Crystal, Space group, Functional, Result, measured
V4MnAl, C2/m, r²SCAN, ρλ figure of merit along the worst transport axis 28.3 ×10⁻¹⁶ Ω m², -
UGeTe, I4/mmm, r²SCAN, U 6d PDOS per atom integrated over occupied states 2.7; U 5f PDOS per atom integrated over occupied states 2.9; centre of gravity of the occupied U 5f states with respect to the Fermi energy -0.64 eV; Ge 4s PDOS per atom integrated over occupied states 1.4; centre of gravity of the occupied Ge 4s states with respect to the Fermi energy -7.88 eV; Ge 4p PDOS per atom integrated over occupied states 2.5, -
Sc5Ge2Sb, I4/mcm, r²SCAN, magnetization M 0.26 μB per atom, -
K3Cr(CN)6, P21/c, r²SCAN, Bader partial charge averaged over K sites 0.89 e; Bader partial charge averaged over Cr sites 1.65 e; Bader partial charge averaged over C sites 0.74 e; Bader partial charge averaged over N sites -1.46 e, -
FePt, C2/m, r²SCAN, compression modulus 201 GPa, "FePt (L1_0 tetragonal, P4/mmm): bulk modulus 231 GPa (300 K, high-pressure synchrotron powder XRD)"
Zr3IrAl3Si2, P-62m, r²SCAN, mean atoms-in-molecules (AIM) basin volume for Zr 14.7 Å3; mean atoms-in-molecules (AIM) basin volume for Ir 33.5 Å3; mean atoms-in-molecules (AIM) basin volume for Al 7.6 Å3; mean atoms-in-molecules (AIM) basin volume for Si 25.9 Å3, -
Cs2AmBr5, Pnma, r2SCAN+rVV10, energy above the convex hull 21 meV atom⁻¹; E_coh per atom 3.43 eV/atom; density 4.83 g/cm^3; formation energy with SOC -1.994 eV/atom, -
Ca3Ga4Si2, C2/m, r²SCAN, Ca-3d N(E_F) per eV per Ca atom 0.35; Ga-4s N(E_F) per eV per Ga atom 0.063; Ga-4p N(E_F) per eV per Ga atom 0.27; Si-3p N(E_F) per eV per Si atom 0.18, -